| Compound | Space group | Case | Functional | Remark | Highest phonon wavenumber at q = 0 (without LO–TO splitting) [cm-1] | experimental value |
|---|---|---|---|---|---|---|
| Na1 Te1 | P-1 | - | DFT (PBEsol) | without LO-TO splitting | 173 | - |
| Br2 O2 Pb2 Zn1 | C2/m | using the Pb$_{2}$ZnO$_{2}$I$_{2}$ cell parameters | rVV10 | without LO-TO splitting | 521 | - |
| BaGa3Al4 | P4/mmm | - | DFT (PBEsol) | without LO-TO splitting | 331 | - |
| InSbS3 | C2/m | +0.5% biaxial strain in the (100) plane | HSE06+D3(BJ) | without LO-TO splitting | 332 | - |
| C4 Nb1 Si2 Ta1 | P3m1 | [11-20] axis strained uniaxially by -0.8% | DFT (PBEsol) | without LO-TO splitting | 720 | - |
| Br6 Ca1 Pb2 | R-3m | - | r²SCAN+rVV10 | without LO-TO splitting | 225 | - |
| Cd5S4Te | I-4m2 | - | DFT (PBEsol) | without LO-TO splitting | 274 | - |
| Sb1 Te5 | P2/m | - | r2SCAN meta-GGA | without LO-TO splitting | 146 | - |
| Ba2MgN6C6O6 | R-3 | - | MACE-MPA-0 (machine-learned potential) | without LO-TO splitting | 1504 | - |
| Mg2Zn2S3Te | Amm2 | at 3 GPa | r2SCAN meta-GGA | without LO-TO splitting | 413 | - |
| Br2 Pd1 Se6 | P-1 | - | r²SCAN+rVV10 | without LO-TO splitting | 275 | - |
| LiTaPtCd | F-43m | - | PET-OMat-S (machine-learned potential) | without LO-TO splitting | 380 | - |
| Nb1 Ru2 Ti1 | P4/mmm | under +3.6% shear between [100] and [001] | HSE12 | without LO-TO splitting | 276 | - |
| Sn2GeS5Se | P3m1 | - | rVV10 | without LO-TO splitting | 336 | - |
| Al2 Ga1 P2 Sb1 | Imm2 | - | r2SCAN meta-GGA | without LO-TO splitting | 417 | - |
| Ag3 S2 Se2 V1 | Cmm2 | using the Na$_{3}$VS$_{2}$Se$_{2}$ cell parameters | r2SCAN meta-GGA | without LO-TO splitting | 448 | - |
| Ga3 Ru2 | I4/mmm | +1.5% strain along the [100] axis, no transverse cell relaxation | DFT (PBEsol) | without LO-TO splitting | 235 | - |
| Y3NbO7 | Cmcm | - | DFT (PBEsol) | without LO-TO splitting | 894 | - |
| Br1 H4 I1 Li2 O2 | Pmm2 | [001] axis strained uniaxially by -1% | DFT-LDA | without LO-TO splitting | 3294 | - |
| Hf1 O8 Ti1 Zr2 | P-42m | -1% biaxial strain parallel to (100) | r2SCAN meta-GGA | without LO-TO splitting | 753 | - |
| Hf2 N2 O1 | C2/m | - | HSE06 hybrid DFT | without LO-TO splitting | 696 | - |
| Ca1 Cd1 Mg1 Zn2 | I-4m2 | - | SG4 | without LO-TO splitting | 233 | - |
| Cu2 Sr1 Te2 | I4/mmm | [100] axis strained uniaxially by -1.2% | DFT (PBEsol) | without LO-TO splitting | 148 | - |
| elemental chlorine | P2$_{1}$/c | at 1.5 GPa | BEEF-vdW | doubtful: it relaxed to a cell whose proportions differ from the given one's by over 8%; without LO-TO splitting | 478 | Cl (Cmce) at ambient pressure: highest zone-centre phonon = 540 cm⁻¹ (15 K, Raman spectroscopy) |
| SbNbO4 | Cmc21 | +1.6% biaxial strain in the (001) plane | PET-MAD-S 1.6+D3(BJ) (machine-learned potential) | without LO-TO splitting | 857 | - |
| As1 Cs2 Rb1 | Fm-3m | - | AM05 | without LO-TO splitting | 79 | - |
| Sb2 Se1 Zn1 | R3m | using the ZnSb$_{2}$Te cell parameters | r²SCAN+D3(BJ) | without LO-TO splitting | 198 | - |
| AuGa | P63/mmc | on the lattice of AuSn | MACE-MPA-0 (machine-learned potential) | without LO-TO splitting | 134 | - |
| Br2 Cl2 In2 Sn1 | C2/m | - | r²SCAN+rVV10 | without LO-TO splitting | 198 | - |
| CaYNi2As2 | P-3m1 | - | DFT (PBEsol) | without LO-TO splitting | 282 | - |
| Co4 Ir1 Sc1 | F-43m | - | SevenNet-l3i5 (machine-learned potential) | without LO-TO splitting | 374 | - |
| BaAl2O4 | P6322 | -0.75% uniaxial strain along [1-100] | HSE06 hybrid DFT | without LO-TO splitting | 973 | - |